Crystal	Space group	Case	Method	Remark	Result	measured
cubic Co3Fe	Pm-3m	-	DFT-PBE	-	total magnetic moment per atom 1.9 μ_B/atom	-
Re3Te4Cl	P-1	-	r2SCAN+rVV10	-	cell volume per atom 25 Å³ per atom	-
monoclinic Ta2KCsSe6	Cm	element: K	PBEsol, harmonic	-	minimum PBEsol ω_opt at Γ (< 0 if imaginary) -23 cm⁻¹; PBEsol maximum zone-center phonon frequency without the nonanalytic term 262 cm⁻¹; PBEsol-calculated frequency of the lowest-lying cell-doubling phonon (negative for an unstable mode) -20 cm⁻¹; GGA-PBEsol frequency of the leading phonon instability (negative, 0 if absent) -23 cm⁻¹; upper edge of the PBEsol phonon spectrum 262 cm⁻¹	-
NaLi2Zn3P3	R3m	-	r2SCAN+rVV10	-	ρ_calc 3.81 g cm⁻³; signed distance to the hull of all other phases (positive above) 100 meV atom⁻¹; cohesive energy per atom 2.74 eV/atom	-
hexagonal LaI3 (lanthanum(III) iodide)	P6_3/m	-	r2SCAN+rVV10	-	formation energy -1.8 eV/atom	LaI3 (Cmcm): formation enthalpy -673.9 kJ/mol (298.15 K, calorimetric data assessed by Cordfunke and Konings)
RbZn4As3	P63/mmc	-	DFT-HSE06	-	theoretical band gap 0.7 eV	RbZn4As3 (P4/mmm): band gap 0.58 eV (polycrystal, Arrhenius fit of intrinsic resistivity above 595 K)
tetragonal V2TaSi	I-42m	-	DFT-r2SCAN	-	formation energy -0.4 eV/atom	-
orthorhombic Zn7Nd2Ca3	Pbcm	-	DFT-r2SCAN	4f moments left out	total magnetic moment per atom 0.0 μ_B/atom	-
orthorhombic GaCa2Li	Amm2	-	DFT-r2SCAN	-	ρ_calc 2.34 g cm⁻³; signed distance to the hull of all other phases (positive above) 68 meV atom⁻¹; cohesive energy per atom 2.39 eV/atom; total DOS at the Fermi energy 0.72 per eV per atom	-
tetragonal AgLuH2	P4mm	-	DFT-r2SCAN	-	total magnetic moment per atom 0.0 μ_B/atom	-
cubic CoRbH3	Pm-3m	-	DFT-r2SCAN	-	theoretical band gap 0.0 eV	-
tetragonal ordered Sn0.5Si0.5O2	I4_1/amd	-	DFT-r2SCAN	-	cell volume per atom 11 Å³ per atom	-
LaCo2As2	I4/mmm	-	DFT-PBE	-	ρ_calc 7.74 g cm⁻³; signed distance to the hull of all other phases (positive above) -6 meV atom⁻¹; cohesive energy per atom 4.79 eV/atom; total DOS at the Fermi energy 0.59 per eV per atom	-
rhombohedral NaAlC2O6	R-3	-	DFT-HSE06	-	total magnetic moment per atom 0.0 μ_B/atom	-
tetragonal Ag4SiO4 (silver orthosilicate)	P4_2/n	-	DFT-PBE	-	theoretical minimum vertical gap between the valence and conduction bands 1.09 eV	-
monoclinic Mn2GdNa3O6	C2/m	-	r2SCAN+U+rVV10	-	ρ_calc 5.06 g cm⁻³; signed distance to the hull of all other phases (positive above) 76 meV atom⁻¹	-
Li8Tc6O25	P1	-	DFT-r2SCAN	-	formation energy -1.8 eV/atom	-
CsAgF4	I4/mcm	-	DFT-r2SCAN	-	theoretical minimum vertical gap between the valence and conduction bands 2.46 eV	-
Mg3BN3	P63/m	-	DFT-HSE06	-	theoretical band gap 3.2 eV	-
K3TlAc4Se8	C2/m	-	DD-r2SCANH with spin-orbit coupling	-	theoretical band gap 3.5 eV	-
tetragonal SnFe2Cu6S8	P-4m2	-	DFT-r2SCAN	-	ρ_calc 4.73 g cm⁻³; signed distance to the hull of all other phases (positive above) 4 meV atom⁻¹; cohesive energy per atom 3.95 eV/atom	density 4.65 g/cm³ (mawsonite, calculated from X-ray cell)
hexagonal GaRh3MgLa	P-6m2	-	DFT-r2SCAN	-	ρ_calc 8.35 g cm⁻³; cohesive energy per atom 4.78 eV/atom; total DOS at the Fermi energy 0.532 per eV per atom	-
hexagonal RuK3O5	P6_3mc	-	DFT-r2SCAN	-	cell volume per atom 19 Å³ per atom	-
Sc2NiSi2	C2/m	-	DFT-r2SCAN	-	bulk modulus B 125 GPa	-